With rigid-ion Morse (force field), we obtain for monoclinic SnGe2SiO8 (Pm, monoclinic) (uniaxial strain ε = -3% along [010]) a V/N of 10 Å3/atom.
Calculations on tetragonal GeSb2Se4 (I-4m2, tetragonal) with DFT (PBEsol) yield a V/N of 25 Å3/atom.
With DFT (PBEsol), we obtain for CrTi4NbN6 (P-3m1) (-1% uniaxial strain along [0001]) a V/N of 9 Å3/atom.
Calculations on CaHgAs (P63/mmc) with PET-MAD-S 1.6 (machine-learned potential) yield a V/N of 24 Å3/atom.
Calculations on hexagonal cesium cobalt trichloride (P63/mmc, hexagonal) (pressurized to 1 GPa) with SevenNet-l3i5 (machine-learned potential) yield a V/N of 27 Å3/atom. Experimentally, CsCoCl3 (P63/mmc) at ambient pressure has a volume of 27.09 Å³/atom (diffraction).
Calculations on Ta2MoSe8 (Cmmm) with PET-OMAD-S (machine-learned potential) yield a V/N of 28 Å3/atom.
With r2SCAN+rVV10, we obtain for AcH2 (Fm-3m) a V/N of 17 Å3/atom.
With DFT (r2SCAN), we obtain for hexagonal diplatinum silicide (P63/mmc, hexagonal) (pressurized to 6 GPa) a V/N of 15 Å3/atom. Experimentally, Pt2Si (I4/mmm) at ambient pressure has a volume of 15.49 Å³/atom (diffraction).
Calculations on trigonal W3Ta3C2N (P3, trigonal) with DFT (r2SCAN) yield a V/N of 13 Å3/atom.
With PET-OMat-S (machine-learned potential), we obtain for orthorhombic manganese(III) oxide (Cmcm, orthorhombic) a V/N of 12 Å3/atom. In experiments on Mn2O3 (Ia-3), the volume is 10.44 Å³/atom (diffraction).
Calculations on ScAg4 (I4/m) (at 6 GPa) with DFT (PBEsol) yield a V/N of 16 Å3/atom. Experimentally, ScAg4 (I4/m) at ambient pressure has a volume of 17.58 Å³/atom (diffraction).
Calculations on cubic tantalum (Im-3m, cubic) (pressurized to 2 GPa) with revPBE yield a V/N of 18 Å3/atom. In experiments on Ta (Im-3m) at ambient pressure, the volume is 18.01 Å³/atom (diffraction).
With AM05, we obtain for alpha-NaFeO2-type HfSrN2 a V/N of 14 Å3/atom.
With PET-OMat-S (machine-learned potential), we obtain for tetragonal PbRbI2Br (P4/mmm, tetragonal) a V/N of 49 Å3/atom.
With DFT (PBEsol), we obtain for tetragonal iron(II) fluoride (P42/mnm, tetragonal) (remark: not the ground state) a V/N of 12 Å3/atom. Measurements on it find a volume of 12.16 Å³/atom (diffraction).
Calculations on orthorhombic Ti4HfC2N3 (Imm2, orthorhombic) (-2% (001) biaxial strain) with DFT (PBE) yield a V/N of 10 Å3/atom.
Calculations on rhombohedral Ge9Si5 (R3m, rhombohedral) (-1.6% (0001) biaxial strain) with DFT (PBE) yield a V/N of 22 Å3/atom.
Calculations on orthorhombic In4PAs2Sb (Amm2, orthorhombic) with SevenNet-l3i5+D3(BJ) (machine-learned potential) yield a V/N of 29 Å3/atom.
Calculations on orthorhombic NiCoMn2 (Pmmm, orthorhombic) (-0.5% (001) biaxial strain) with PET-OMat-S (machine-learned potential) yield a V/N of 11 Å3/atom.
Calculations on ScPb2TaO6 (Pmm2) (+0.5% biaxial strain in the (001) plane) with DFT (PBEsol) yield a V/N of 14 Å3/atom.
With PET-OMat-S (machine-learned potential), we obtain for trigonal Al3NiPt (P3m1, trigonal) a V/N of 15 Å3/atom.
With MACE-MPA-0 (machine-learned potential), we obtain for Cu2SnO4 (Fd-3m) a V/N of 12 Å3/atom.
With GFN1-xTB (tight binding), we obtain for hexagonal indium nitride (P63/mmc, hexagonal) a V/N of 15 Å3/atom. As measured, InN (P63mc) has a volume of 15.39 Å³/atom (diffraction).
With PET-OMAD-S (machine-learned potential), we obtain for orthorhombic ordered Cd0.5Zn0.5O (Pmc21, orthorhombic) (uniaxial strain ε = +3% along [001]) a V/N of 14 Å3/atom.
With rev-vdW-DF2, we obtain for trigonal Sc2Ge2Te5 (P-3m1, trigonal) a V/N of 29 Å3/atom.
Calculations on orthorhombic Mn4Cu4PAs3 (Amm2, orthorhombic) (-1% (001) biaxial strain) with MACE-MPA-0 (machine-learned potential) (remark: not the ground state) yield a V/N of 14 Å3/atom.
Calculations on t-zirconia (pressurized to 2.5 GPa) with DFT (PBE) yield a V/N of 11 Å3/atom. As measured, ZrO2 (P42/nmc) at ambient pressure has a volume of 11.16 Å³/atom (diffraction).
Calculations on tetragonal Sc2O2Se (I4/mmm, tetragonal) with RPBE yield a V/N of 16 Å3/atom.
Calculations on hexagonal B2NP (P-6m2, hexagonal) with r2SCAN+rVV10 yield a V/N of 12 Å3/atom.
Calculations on tetragonal Li4AsH (I41/a, tetragonal) (uniaxial strain ε = -0.75% along [001]) with DFT (PBEsol) yield a V/N of 15 Å3/atom.
Calculations on B2 AgCd with AM05 yield a V/N of 18 Å3/atom. Experimentally, it has a volume of 18.46 Å³/atom (diffraction).
Calculations on NaCsGeCl6 (F-43m) (+0.8% biaxial strain in the (110) plane) with CHGNet 0.3.0 (machine-learned potential) yield a V/N of 32 Å3/atom.